DFT results

mBEEF gives Ge₂HfTa₂Zr (space group I4mm, No. 107) (+1% uniaxial strain along [110]) a density of electronic states g(E) within roughly 0.2 eV on either side of the Fermi level of 0.447 states/eV per atom, a strain energy of 1.639 meV/atom and an applied uniaxial stress (σ > 0 for tension) of 3.050 GPa.
DFT-LDA gives FeRh₂Sb (space group I4/mmm, No. 139) a density of electronic states g(E) within roughly 0.2 eV on either side of the Fermi level of 1.004 states/eV per atom, a Fermi velocity averaged over the Fermi surface of 2.554 10⁵ m/s, a spin polarization P close to the Fermi level of -61.65 % and a maximum local spin moment of 2.695 μ_B.
HSE gives MgLaPd2Si (space group I-4m2) (on the lattice of MgLaPd2Ga) a density of electronic states g(E) within roughly 0.2 eV on either side of the Fermi level of 0.549 states/eV per atom.
r2SCAN+SOC predicts that L12 Fe₃Ge (-2% uniaxial strain along [111]) has a density of electronic states g(E) within roughly 0.2 eV on either side of the Fermi level of 0.389 states/eV per atom, a maximum local spin moment of 2.692 μ_B and a largest orbital moment magnitude on any atom of 0.051 μ_B. In experiments on unstrained Fe3Ge (Pm-3m), the ordered moment is 2.2 μB (for Fe, magnetization and Mossbauer spectroscopy).